DFT results

| Formula | Symmetry | Case | Theory | Result | experiment |
|---|---|---|---|---|---|
| Mg4ReN5 | P-1 | - | DFT-PBEsol | computed smallest valence-to-conduction band separation at the same k-point 1.62 eV | - |
| Rb2FeCl5 | P4/mmm | - | r2SCAN+U | volume per atom 30.8 Å³ per atom | - |
| RbAlAs2S5 | C2 | - | r2SCAN+rVV10 | net spin moment 0.00 μB per atom | - |
| Ba2MnTeO6 | Fm-3m | - | DFT-r2SCAN | computed smallest valence-to-conduction band separation at the same k-point 0.88 eV | - |
| GdBi2O4Br | P4/mmm | - | r2SCAN+rVV10 | volume per atom 17.4 Å³ per atom | volume = 17.40 Å³/atom (diffraction) |
| SrMnSbF | P4/nmm | - | DFT-r2SCAN | computed smallest valence-to-conduction band separation at the same k-point 1.13 eV | - |
| MnRhPtZn | F-43m | - | DFT-r2SCAN | net spin moment 0.00 μB per atom | - |
| LiAuI4 | C2/c | - | r2SCAN+rVV10 | net spin moment 0.00 μB per atom | - |
| Na2CuCoF6 | P21/c | - | DFT-r2SCAN | volume per atom 11.3 Å³ per atom | - |
| TbCo2B2 | I4/mmm | - | DFT-PBE | volume per atom 11.9 Å³ per atom | - |
| BaCuScS3 | P21/m | - | HSEsol | net spin moment 0.00 μB per atom | - |
| CaBe2N2 | P-3m1 | compare: structure | PBEsol against the same structure | relative energy ΔE_PBEsol referenced to the lower-energy structure reported for the trial 45 meV atom⁻¹ | - |